PBEsol gives CaTaNO₂ in I4/mcm a calculated VBM–CBM gap of 1.13 eV. In experiments on CaTaNO2 (orthorhombic perovskite, Pnma), the band gap is 2.47 eV (powder, UV-vis diffuse reflectance).

PBEsol0 gives Mg₂CdO₃ in I4/mmm a calculated min. direct gap of 4.947 eV.

HISS predicts that PbCd₃Se₂Te₂ in Cm has a calculated VBM–CBM gap of 1.78 eV.

r2SCAN gives Ca3MgO4 in Cmmm an average ε∞ of 3.478 and a polarization-averaged long-wavelength refractive index of 1.865.

r2SCAN gives W₂Mo₄RuIr in Pmmm a volume of 15.3 Å³/atom.

MACE-MPA-0 (machine-learned potential) predicts that ScAlO₃ in P2₁/m (remark: without LO-TO splitting) has a highest phonon wavenumber at q = 0 (without LO–TO splitting) of 743 1/cm.

PBEsol predicts that MgCd₂Zn₃O₆ in R3 has a volume of 13.1 Å³/atom.

PBEsol predicts that CaHgZn₂Te₄ in I4̄ has a bulk modulus K of 40 GPa.

PBEsol gives ordered Ga₀.₄Al₀.₆As₀.₆Sb₀.₄ in Imm2 (-1.5% biaxial strain in the (001) plane) (remark: without LO-TO splitting) a highest phonon wavenumber at q = 0 (without LO–TO splitting) of 370 1/cm.

PBEsol predicts that Ba2AlAsO6 in Fm-3m (remark: doubtful) has an average ε∞ of 5.259 and a polarization-averaged long-wavelength refractive index of 2.293.

PET-OMat-S (machine-learned potential) gives YFeB2O6 in R-3 (remark: not the ground state) a volume of 10.6 Å³/atom.

v2-sregTM gives Na₂SnF₆ in P3̄1m an electron band mass of 0.62 m_e.

SOGGA predicts that ordered GaSb₀.₂₅As₀.₇₅ in P4̄3m has a volume of 23.8 Å³/atom.

MS1 predicts that Cr2Pt4NiPd in I4/mmm has a near-Fermi-level density of states (DOS, window half-width ≈ 0.4 eV) of 0.862 states/eV per atom, a near-EF spin polarization of 29.75 % and a maximum local spin moment of 2.991 Bohr magnetons.

PET-MAD-S 1.6 (machine-learned potential) predicts that ordered Mg₀.₇₅Zn₀.₂₅O in Cmmm (at 4 GPa) has a lattice thermal conductivity at 300 K, averaged over x, y and z of 21.44 W/m-K and a directionally averaged lattice thermal conductivity at 300 K without isotope scattering of 22.59 W/m-K.

HSE06 predicts that LaYV₂O₈ in I4̄m2 has an aggregate shear-wave velocity VS of 3.141 km s⁻¹ and a Debye temperature ΘD from the average sound velocity of 433.8 K.

PBEsol predicts that Zr₅VC₆ in P3̄m1 has an elastic constant C33 of 454.4 GPa, an elastic constant C44 of 182.0 GPa, a νH of 0.218, an aggregate compressional wave velocity VP of 8.427 km s⁻¹, an aggregate shear-wave velocity VS of 5.057 km s⁻¹ and a Debye temperature ΘD from the average sound velocity of 726.9 K.

SevenNet-l3i5 (machine-learned potential) predicts that CsLaS₂ in P6₃/mmc has an elastic constant C44 of 14.60 GPa, a νH of 0.275, an aggregate compressional wave velocity VP of 3.691 km s⁻¹, an aggregate shear-wave velocity VS of 2.057 km s⁻¹ and a Debye temperature ΘD from the average sound velocity of 212.2 K.

r2SCAN gives La₄Ga₄O₄Se₃S₅ in Pm a ΔHf of -2.11 eV per atom.

HSE06 predicts that Pd2In3 in P-3m1 (-2.4% biaxial strain in the (0001) plane) (remark: doubtful: the k-mesh, or the interpolation on it, may be too coarse; without LO-TO splitting) has a highest phonon wavenumber at q = 0 (without LO–TO splitting) of 183 1/cm.

optB86b-vdW gives ZnGePAs in R3m (at 1 GPa) a near-Fermi-level density of states (DOS, window half-width ≈ 0.2 eV) of 0.077 states/eV per atom.

BLYP gives LiCuGa₂Se₄ in I4̄2m (+0.5% uniaxial strain along [100]) a calculated VBM–CBM gap of 0.57 eV.

r2SCAN predicts that ordered RbCl₀.₂₅Br₀.₇₅ in Pm3̄m (-2.4% uniaxial strain along [110]) has a lowest zone-center optical phonon frequency (negative if imaginary) of 30.60 1/cm.

WC predicts that K₂TeSOF₄ in Cm (on the lattice of Rb2TeSOF4) has a calculated min. direct gap of 2.013 eV.